YBiO3 in P-3m1 by AM05 -> calculated energy gap 2.1 eV [measured: YBiO3 (defective fluorite-type cubic, Fm-3m): smallest direct gap = 3.6 eV (film, spectroscopic ellipsometry and optical transmission)]
trigonal SrCaO2 in P-3m1, No. 164, P-3m1 site ordering, fraction of unlike pairs = 38% by MVS -> calculated energy gap 3.7 eV